At the DFT-PBE level, zinc-blende SiGe [F-43m] shows a lattice constant a of 5.597 Å, a density of 3.815 g/cm³, a mean distance to the nearest neighbour of 2.424 Å and a shortest distance between two atoms other than H of 2.424 Å. At the DFT (r2SCAN) level, Al replacing Ge (AlGe) in GeLi2PbS4 [I-42m] (on 1 of 4 sublattice sites) shows a lattice constant a of 6.462 Å, a lattice constant c of 8.015 Å, a mean distance from the doped site to its 4 nearest neighbours of 2.242 Å and a change in volume per atom of 0.117 %. At the DFT-PBE level, Al3InO8Zn2 [Cm] shows a lattice constant a of 17.25 Å, a lattice constant b of 3.179 Å and a lattice constant c of 5.543 Å. At the DFT-PBEsol level, yttrium monoaluminate [R-3c] shows a lattice constant a of 5.261 Å, a lattice constant c of 12.61 Å, a density of 5.405 g/cm³, a mean distance to the nearest neighbour of 1.957 Å and a shortest distance between two atoms of 1.890 Å. In the lab, YAlO3 (perovskite, Pnma) shows a density of 5.35 g/cm³ (from unit-cell volume). At the DFT-PBE level, AsCaCdI [Pmm2] shows a lattice constant a of 4.665 Å, a lattice constant b of 4.990 Å, a lattice constant c of 6.846 Å, a density of 3.692 g/cm³, a mean distance to the nearest neighbour of 2.784 Å and a mean distance from As to its 4 nearest neighbours of 2.722 Å. At the DFT (r2SCAN) level, AuSe2Tl [I-4m2] shows a lattice constant a of 3.777 Å, a lattice constant c of 14.52 Å, a density of 8.965 g/cm³, a mean distance to the nearest neighbour of 2.718 Å and a shortest distance between two atoms of 2.519 Å. According to DFT-PBE, Ge3Si [P3m1] has a lattice constant a of 4.006 Å, a lattice constant c of 6.605 Å, a density of 4.449 g/cm³, a mean distance to the nearest neighbour of 2.450 Å and a shortest distance between two atoms other than H of 2.443 Å. At the DFT-PBE level, Ta6CN2 [P-31m] shows a lattice constant a of 5.348 Å and a lattice constant c of 4.956 Å. According to DFT-PBEsol, In2NAs [Pmc21] has a lattice constant a of 3.888 Å, a lattice constant b of 6.788 Å, a lattice constant c of 6.379 Å, a density of 6.284 g/cm³, a mean distance to the nearest neighbour of 2.292 Å and a mean distance from In to its 2 nearest neighbours of 2.205 Å. At the DFT-PBEsol level, Ta replacing W (TaW) in MoO6W [P4cc] (on 1 of 4 sublattice sites) shows a lattice constant a of 5.325 Å, a lattice constant c of 7.933 Å, a mean distance from the doped site to its 5 nearest neighbours of 1.931 Å and a change in volume per atom of 4.771 %. At the PBE+D3(BJ) level, Bi replacing W (BiW) (next to 6 Se) in Mo2S3Se5W2 [P3m1] (on 1 of 6 sublattice sites) shows a lattice constant a of 3.278 Å, a lattice constant c of 24.99 Å, a mean distance from the doped site to its 6 nearest neighbours of 2.791 Å and a change in volume per atom of 3.116 %. According to DFT-PBE, Al4BiSb3 [P-4m2] has a lattice constant a of 4.440 Å, a lattice constant c of 12.56 Å, a density of 4.574 g/cm³, a mean distance to the nearest neighbour of 2.713 Å and a mean distance from Sb to its 4 nearest neighbours of 2.707 Å. At the DFT-PBEsol level, MoN2Zr [P-6m2] shows a lattice constant a of 2.977 Å, a lattice constant c of 5.574 Å, a density of 8.351 g/cm³, a mean distance to the nearest neighbour of 2.177 Å and a shortest distance between two atoms of 2.140 Å. According to DFT (r2SCAN), Te replacing Sb (TeSb) in AsIn4P2Sb [P-42m] (on 1 of 4 sublattice sites) has a lattice constant a of 6.131 Å, a lattice constant c of 6.149 Å, a mean distance from the doped site to its 4 nearest neighbours of 2.894 Å and a change in volume per atom of 0.882 %. According to DFT (LDA), F replacing O (FO) in cuprite red copper oxide (on 1 of 8 sublattice sites) has a lattice constant a of 4.219 Å, a mean distance from the doped site to its 4 nearest neighbours of 1.961 Å and a change in volume per atom of 2.730 %. At the DFT-PBEsol level, Zn substituting for Ag (site 1 of 2) in ε-Ag3Sn [Pmmn] (4.17% Zn) shows a lattice constant a of 4.742 Å, a lattice constant b of 5.954 Å, a lattice constant c of 5.139 Å, a mean distance from the doped site to its 12 nearest neighbours of 2.939 Å and a change in volume per atom of -0.113 %. According to DFT-PBEsol, LiNiSSe [P3m1] has a lattice constant a of 3.462 Å, a lattice constant c of 5.876 Å, a density of 4.810 g/cm³, a mean distance to the nearest neighbour of 2.384 Å and a shortest distance between two atoms of 2.312 Å. At the DFT-PBEsol level, Sb replacing Si (SbSi) in silicon(IV) oxide [Pna21] (12.5% Sb doping) shows a lattice constant a of 5.075 Å, a lattice constant b of 7.425 Å, a lattice constant c of 5.073 Å, a mean distance from the doped site to its 4 nearest neighbours of 1.975 Å and a change in volume per atom of 4.480 %. According to DFT-PBEsol, zinc blende cadmium(II) selenide [F-43m] has a lattice constant a of 6.090 Å, a density of 5.627 g/cm³, a mean distance to the nearest neighbour of 2.637 Å and a mean distance from Se to its 4 nearest neighbours of 2.637 Å. When it is measured, a = 6.05 Å (cubic, 300 K) and the density is 5.66 g/cm³ (zinc blende). According to DFT (r2SCAN), lautite (CuAsS) [Pnma] has a lattice constant a of 11.34 Å, a lattice constant b of 3.769 Å and a lattice constant c of 5.410 Å. Measurements on it find a = 11.356, b = 3.754, c = 5.453 Å (diffraction, on the paper's own axes). At the DFT (r2SCAN) level, MgZn2O3 [Imm2] shows a lattice constant a of 3.235 Å, a lattice constant b of 9.670 Å, a lattice constant c of 4.539 Å, a density of 4.750 g/cm³, a mean distance to the nearest neighbour of 1.966 Å and a shortest distance between two atoms of 1.957 Å. According to r2SCAN+D3(BJ), 1T-TiS2 [P-3m1] has a lattice constant a of 3.403 Å and a lattice constant c of 5.683 Å. Experimentally, it has a = 3.408, c = 5.7 Å (hexagonal). According to DFT (r2SCAN), Be replacing B (BeB) in zinc blende boron antimonide (on 1 of 16 sublattice sites) has a lattice constant a of 5.277 Å, a mean distance from the doped site to its 4 nearest neighbours of 2.343 Å and a change in volume per atom of 1.142 %. At the DFT-PBEsol level, GaO7VY2 [Cm] shows a lattice constant a of 6.878 Å, a lattice constant b of 9.235 Å and a lattice constant c of 5.054 Å.